Within r2SCAN, Ca2SnGeSe4 (P2/m) (-1.5% biaxial strain in the (001) plane) is found to have a volume of 25 Å³ per atom. Ba2SeTe (R-3m) was studied in r2SCAN, where its volume equals 40 Å³ per atom. RhNiZn2 (P4/mmm) was studied in HSE06, where its volume equals 13 Å³ per atom. Within r2SCAN, WSiC2 (R3m) is found to have a volume of 12 Å³ per atom. Within PET-MAD-S 1.6 (machine-learned potential), Zr2SnN (R-3m) is found to have a volume of 17 Å³ per atom. Within r2SCAN+D3(BJ), Sr3SSe2 (P-3m1) (at 0.5 GPa) is found to have a volume of 29 Å³ per atom. Within PBEsol, Ta3Au2 (I4/mmm) is found to have a volume of 17 Å³ per atom. MgZn2S3 (I-4m2) (at 1 GPa) was studied in vdW-DF3-opt1, where its volume equals 20 Å³ per atom. Within r2SCAN+D3(BJ), cubic perovskite CsCaBr3 (+1% uniaxial strain along [001]) is found to have a volume of 37 Å³ per atom. YCuIn5 (P4/mmm) was studied in r2SCAN, where its volume equals 23 Å³ per atom. Pb4CdTe5 (I4/m) was studied in HSE06, where its volume equals 33 Å³ per atom. Within HSE06, YHfRuIr (I4/mmm) is found to have a volume of 18 Å³ per atom. Hf3Al2B4 (R32) (+1.6% uniaxial strain along [1-100]) was studied in PBEsol, where its volume equals 12 Å³ per atom. Within r2SCAN+rVV10, Hf3WSe5Te3 (P3m1) is found to have a volume of 26 Å³ per atom. NaAlTe2 (P-3m1) was studied in PBEsol, where its volume equals 27 Å³ per atom. Within r2SCAN+SOC, Ta2Al3Pb (Fmmm) is found to have a volume of 22 Å³ per atom. Within optB88-vdW, Sb2SnSe5 (P1) is found to have a volume of 34 Å³ per atom. Within HSE06+D3(BJ), SnTi2Te6 (P-31m) is found to have a volume of 27 Å³ per atom. ZrRhP (F-43m) was studied in MS0, where its volume equals 18 Å³ per atom. As measured, ReO3 (Pm-3m) has a volume of 13.02 Å³/atom (diffraction). ReO3 (P4/mmm) was studied in LDA, where its volume equals 13 Å³ per atom. MgCu2SiTe3Se (Cm) was studied in PBEsol, where its volume equals 26 Å³ per atom. Within optPBE-vdW, Zr2PSe2 (C2/m) is found to have a volume of 23 Å³ per atom. InAlPAs (R3m) (-0.5% biaxial strain in the (0001) plane) was studied in PBEsol, where its volume equals 24 Å³ per atom. Sc2AlF9 (P-3m1) was studied in r2SCAN, where its volume equals 15 Å³ per atom. Within MACE-MPA-0 (machine-learned potential), β-Nb2C is found to have a volume of 14 Å³ per atom. Within PET-OMat-S (machine-learned potential), RuRh (I41/amd) is found to have a volume of 14 Å³ per atom. Within HSE06, PtIr2Si4 (R-3m) (at 3 GPa) is found to have a volume of 15 Å³ per atom. SnSSe (I41md) was studied in BLYP, where its volume equals 28 Å³ per atom. wurtzite BeS (+2% biaxial strain in the (0001) plane) was studied in PBEsol, where its volume equals 15 Å³ per atom. Cd7Se3Te4 (R3m) was studied in PET-MAD-S 1.6 (machine-learned potential), where its volume equals 32 Å³ per atom. MgRh2Si (Fm-3m) was studied in HSE06, where its volume equals 13 Å³ per atom. Within AM05, LaAuSi (P63mc) is found to have a volume of 23 Å³ per atom.